Pb3Zn3(TeO6)(PO4)2 (P321): theory against experiment

Band gap
- calculated, r2SCAN: 3.78 eV
- calculated, r2SCAN+rVV10: 3.71 eV
- calculated, r2SCANh: 4.58 eV
- calculated, HSE06: 4.72 eV
- calculated, DD-r2SCANH with spin-orbit coupling: 5.53 eV
- expt.: 4.9 eV (trigonal)

Volume
- calculated, r2SCAN: 13.81 Å³/atom
- calculated, HSE06: 14 Å³/atom
- calculated, r2SCANh: 13.74 Å³/atom
- calculated, r2SCAN+rVV10: 13.59 Å³/atom
- expt.: 13.74 Å³/atom (293 K, diffraction)

Density
- calculated, r2SCANh: 6.47 g/cm³
- calculated, HSE06: 6.35 g/cm³
- calculated, r2SCAN+rVV10: 6.54 g/cm³
- calculated, r2SCAN: 6.44 g/cm³
- expt.: 6.469 g/cm³ (trigonal, X-ray density, X-ray diffraction)